Calculations on monoclinic ZnWO₄ (at the r2SCAN geometry) with G0W0 from PBE yield a calculated bandgap energy of 4.4 eV.

With PBE, we obtain for orthorhombic cesium thulium zinc telluride (CsTmZnTe₃) (Cmcm) a volume of 37 Å3/atom. Measurements on it find a volume of 34.86 Å³/atom (153 K, diffraction).

Calculations on CuSO4 (Pnma) with AM05 (remark: in its own antiferromagnetic order) yield a net spin moment of 0.0 μB/atom.

With r2SCANh, we obtain for orthorhombic Bi₆Cu₃S₁₀I (Pnma) a ΔHf of -0.4 eV per atom.